Simulation summary

Formula  Space group  System  Method  Remark  Result  expt.
cubic Pt7Co  #225  -  DFT-LDA  doubtful  electronic DOS in a window of about ±0.2 eV centered on the Fermi energy 1.439 states/eV per atom  -
rhombohedral MgPb3Se4  #166  +1.5% uniaxial strain along [1-100], other dimensions held  GFN1-xTB (tight binding)  -  total energy per atom referenced to zero strain 1.906 meV per atom; tension-positive uniaxial stress 1.634 GPa  -
trigonal TaMo2VSe8  #156  -  r2SCAN+rVV10  -  theoretical E_gap 0.00 eV  -
hexagonal NiVSi  #189  -  SevenNet-l3i5 (machine-learned potential)  not the ground state  lowest Γ-point phonon frequency excluding acoustic modes (imaginary reported as negative) 138.2 1/cm  -
Sr5LaN4  C2/m  -0.5% biaxial strain in the (100) plane  r²SCAN  -  atomic volume 23.9 Å^3/atom  -
monoclinic SnReTeS2Se  #8  -  r2SCAN+D3(BJ)+SOC  -  electronic DOS in a window of about ±0.4 eV centered on the Fermi energy 0.382 states/eV per atom  -
tetragonal Cr2B  #140  +2% biaxial strain in the (001) plane  HSE  -  theoretical E_gap 0.00 eV  unstrained Cr2B (tetragonal, I4/mcm): band gap = 0 eV (metallic, no gap)
monoclinic ordered Mo0.25W0.75Rh2  #8  Imm2 order  GGA-PBEsol  -  atomic volume 14.0 Å^3/atom  -
CdBr2  -  sheet, +2% uniaxial strain in its plane, at right angles to a shortest lattice vector, other dimensions held  MACE-MPA-0+D3(BJ) (machine-learned potential)  without LO-TO splitting  highest-frequency Γ mode without LO–TO splitting 171 1/cm  -
NbNi3  P21/m  -  r²SCAN  -  atomic volume 12.0 Å^3/atom  NbNi3 (Pmmn): volume = 12.44 Å³/atom (diffraction)
Mg2YWO6  R3  -  GGA-PBEsol  -  atomic volume 11.3 Å^3/atom  -
triclinic C6H10Cl4N4Ni  #2  -  HSE06+D3(BJ)  doubtful  directional harmonic mean hole mass ⟨1/mh*⟩⁻¹ 4.944 mₑ  -
cubic Ag3PO4  -  +2.25% biaxial strain in the (001) plane, other dimensions held  PBE0  -  strong-absorption onset (α = 10 μm⁻¹) 5.294 eV; R(589 nm) 8.962 %; n(589 nm) 1.855; extinction coefficient at 589 nm 0.000; n(193 nm) 2.214; extinction coefficient at 193 nm 0.312  unstrained Ag3PO4 (cubic H2_1, P-43n): refractive index = 1.975 (at 589 nm)
tetragonal Ni2SrSiGe  #107  -  PBEsol+SOC  -  theoretical E_gap 0.00 eV  -
trigonal Pt2VSSe5  #156  -  GGA-PBEsol  -  magnetic moment 0.14 μ_B/atom  -
A15 RhCr3  -  -1% biaxial strain in the (001) plane  HSE  -  electronic DOS in a window of about ±0.2 eV centered on the Fermi energy 0.813 states/eV per atom; total energy per atom referenced to zero strain 4.510 meV per atom; mean biaxial stress (tension positive) -6.231 GPa  -
tetragonal HgTa8  #139  +1.6% uniaxial strain along [110]  r²SCAN  -  length of lattice vector a 9.821 angstrom; cell length c 3.435 angstrom; crystallographic density Dx 16.53 g/cm3; average nearest-neighbor distance ⟨dNN⟩ 2.836 angstrom; d_min(Hg–first shell) 2.909 angstrom; maximum first-shell Hg–neighbour separation r_max 3.435 angstrom  -
CaRuPb2O6  R3  R3 order with 43% unlike pairs  GGA-PBEsol  -  magnetic moment 0.18 μ_B/atom  -
tetragonal CHN  I4mm  at 0.5 GPa  vdW-DF-cx  -  atomic volume 12.5 Å^3/atom  -
L21 SnCo2Ti  -  -  GGA-PBEsol  -  atomic volume 13.5 Å^3/atom  volume = 13.96 Å³/atom (diffraction)
In4GeSb2Te  I-42m  -  r²SCAN  -  bulk modulus 43 GPa  -
triclinic TiCa4N4  #2  -2% uniaxial strain along [001]  MACE-MPA-0 (machine-learned potential)  -  atomic volume 15.8 Å^3/atom  unstrained TiCa4N4 (P-1): volume = 15.77 Å³/atom (diffraction)
MnFe4Al3  P4/mmm  -1% uniaxial strain along [001]  HSE  -  theoretical E_gap 0.00 eV  -
triclinic C22H24S2  #2  at 1.5 GPa  optB88-vdW  -  theoretical min. direct gap 2.619 eV  -
C6H4Br2O2Te  Pc  on the lattice of C6H4Br2O2Se  MS0  -  theoretical min. direct gap 2.577 eV  -
tetragonal CoSc2Mg2  #139  at 8 GPa  BEEF-vdW  -  magnetic moment 0.13 μ_B/atom  -
VRu  Imma  -  BEEF-vdW  doubtful: it includes the strain energy of another functional's geometry  heat of formation -0.22 eV per atom  -
PuSi  F-43m  -  DFT-LDA  not the ground state  electronic DOS in a window of about ±0.2 eV centered on the Fermi energy 5.478 states/eV per atom; average vF 0.727 10⁵ m/s; spin polarization near the Fermi level 81.96 %; max. atomic spin moment ms 4.870 μ_B  -
monoclinic Na2SiSe3  #14  -  MACE-MPA-0 (machine-learned potential)  -  atomic volume 26.5 Å^3/atom  -
cubic BP  -  -  WC  -  directional harmonic mean hole mass ⟨1/mh*⟩⁻¹ 0.281 mₑ  -
monoclinic Ca3Sr3SeTeS4  #5  -  HSE  -  theoretical min. direct gap 3.288 eV  -
rhombohedral Pt2VS6  #148  spins alternating (0001) planes  r2SCAN+rVV10  -  theoretical E_gap 0.00 eV  -